Calculated properties

## trigonal ordered Cd0.5Hg0.5S in P3m1, (10-10)-plane biaxial strain: +2.4%
PBEsol results
remark: without LO-TO splitting
top zone-centre optical mode: 281 cm⁻¹

## cubic AlCu in Pm-3m
AM05 results
remark: without LO-TO splitting
top zone-centre optical mode: 260 cm⁻¹

## rhombohedral ZnCaO2 in R3m
rigid-ion Morse (force field) results
remark: without LO-TO splitting
top zone-centre optical mode: 633 cm⁻¹

## trigonal ordered Na0.5Li0.5HgTe in P-3m1
PET-OMat-S (machine-learned potential) results
remark: without LO-TO splitting
top zone-centre optical mode: 138 cm⁻¹

## trigonal ordered AlAs0.5Sb0.5 in P3m1, using the Ga2AsSb cell parameters
PBEsol results
remark: without LO-TO splitting
top zone-centre optical mode: 362 cm⁻¹

## monoclinic Y2GeSiO7 in Cm
SevenNet-l3i5 (machine-learned potential) results
remark: without LO-TO splitting
top zone-centre optical mode: 981 cm⁻¹

## rhombohedral aluminum carbide, (11-20)-plane biaxial strain: +2.4%
SevenNet-l3i5 (machine-learned potential) results
remark: without LO-TO splitting
top zone-centre optical mode: 770 cm⁻¹
experimental value: unstrained Al4C3 (R-3m): highest zone-centre phonon = 864.4 cm⁻¹ (powder, Raman)

## orthorhombic SnCdCs2Br5Cl in Amm2
MACE-MPA-0 (machine-learned potential) results
remark: without LO-TO splitting
top zone-centre optical mode: 194 cm⁻¹

## trigonal GaCu2ScO4 in P-3m1
PBEsol results
remark: without LO-TO splitting
top zone-centre optical mode: 744 cm⁻¹

## tetragonal ordered GaP0.5As0.5 in P-4m2, (100)-plane biaxial strain: +0.5%
PBEsol results
remark: without LO-TO splitting
top zone-centre optical mode: 355 cm⁻¹

## tetragonal Al2CuPt in P4/mmm
PBEsol results
remark: without LO-TO splitting
top zone-centre optical mode: 321 cm⁻¹

## hexagonal InBC in P-6m2
MACE-MPA-0 (machine-learned potential) results
remark: doubtful: it relaxed to a cell whose proportions differ from the given one's by over 8%; without LO-TO splitting
top zone-centre optical mode: 778 cm⁻¹